Calculated properties

According to GFN1-xTB (tight binding), Mg1 Pb5 Se1 Te5 (P3m1) has a bulk modulus B$_0$ of 76 GPa.

According to SevenNet-0+D3(BJ) (machine-learned potential), C$_6$H$_{14}$Cl$_4$CoP$_2$ (P2$_1$/c) has a frequency of the lowest Γ-point optical mode (negative values denote imaginary frequencies) of 25.45 cm-1.

According to DFT-r2SCAN, In4BiSe3 (I4/mmm) has an atomic volume of 27 Å³/atom.

At the HSE06+D3(BJ) level, Se2 Zr3 (I4/mmm) (pressure: 3 GPa) shows an atomic volume of 19 Å³/atom.

According to DFT-HSE06, Cu2GeSe3 (Cc) (remark: doubtful: it includes the strain energy of another functional's geometry) has a formation energy from the elements of -0.4 eV per atom. Measurements on it find a formation enthalpy of -173.9 kJ/mol (powder, 298 K, EMF with a solid Cu+ electrolyte).

According to PET-MAD-S 1.6 (machine-learned potential), MgAgZn2Te4 (Ama2) has a Voigt–Reuss–Hill shear modulus of 12.87 GPa, a modulus of elasticity (Hill average) of 35.06 GPa, a Poisson's ratio (Voigt–Reuss–Hill average) of 0.362, a longitudinal wave speed c$_L$ in a polycrystal of 3.355 km/s, a polycrystalline shear wave velocity of 1.560 km/s and a θ$_D$ from elastic constants of 167.7 K.

At the B1WC level, tetragonal InAuGeS4 (I-4, #82) (cell parameters taken from AgInGeS4) shows a theoretical bandgap energy of 1.9 eV.

At the DFT-HSE06 level, MAX-phase Zr$_2$InN (-0.8% biaxial strain parallel to (0001)) shows an electronic density of states near the Fermi level (within about 0.2 eV) of 0.334 states/eV per atom, an E$_{strain}$ of 1.778 meV per atom and an avg. in-plane stress (+ = tension) of -2.049 GPa.

At the DFT-HSE06 level, Ba2 S3 Zn1 (Pnma) (-0.8% biaxial strain parallel to (001)) shows a theoretical E$_g$ (direct) of 2.958 eV, a hole conductivity effective mass (directional harmonic mean) of 0.735 mₑ, an E$_{strain}$ of 0.916 meV per atom and an avg. in-plane stress (+ = tension) of -0.686 GPa. Measurements on unstrained Ba2 S3 Zn1 (Pnma) find a band gap of 3.18 eV (powder, optical absorption spectrum).

According to DFT-HSE06, lead zirconium oxide (R$\bar{3}$) (+1% axial strain in the [0001] direction) (remark: doubtful: it relaxed to a cell whose proportions differ from the given one's by over 8%) has a theoretical E$_g$ (direct) of 4.902 eV, a hole conductivity effective mass (directional harmonic mean) of 0.681 mₑ, an E$_{strain}$ of 0.355 meV per atom and a uniaxial stress (+ tensile, − compressive) of 0.073 GPa.

According to DFT (LDA), Cs1 F2 Tl1 (Amm2) has a formation energy from the elements of -2.3 eV per atom.

According to PET-MAD-S 1.6 (machine-learned potential), Al7PAs6 (R3m) (-1% biaxial strain in the (0001) plane) has an E$_{strain}$ of 2.115 meV per atom and an avg. in-plane stress (+ = tension) of -1.573 GPa.

At the DFT-PBEsol level, Co6 Ni1 Rh3 Ru4 (Pm) shows a density of 10.97 g/cm³, an average nearest-neighbor distance ⟨d$_{NN}$⟩ of 2.513 Å, an a-axis lattice constant of 4.494 Å, a cell length b of 2.606 Å, a lattice parameter c of 14.63 Å and a ∠(a, c) of the conventional cell of 95.98 degrees.

According to EV93, Pb2Zn2SeTe3 (P-4m2) (at 3 GPa) (remark: doubtful: the gap is so narrow that the bands may be crossed or inverted) has a theoretical E$_g$ (direct) of 1.127 eV.

According to DFT-PBEsol, cesium tetrafluoroarsenate(III) (C2) (remark: doubtful) has a hole conductivity effective mass (directional harmonic mean) of 5.757 mₑ.

At the DFT-PBEsol level, Au1 Bi1 Pb1 (P3m1) (+1% biaxial strain parallel to (0001)) shows an electronic density of states near the Fermi level (within about 0.2 eV) of 0.447 states/eV per atom, a mean magnitude of the group velocity on the Fermi surface of 9.196 10⁵ m/s, an E$_{strain}$ of 0.278 meV per atom and an avg. in-plane stress (+ = tension) of 0.322 GPa.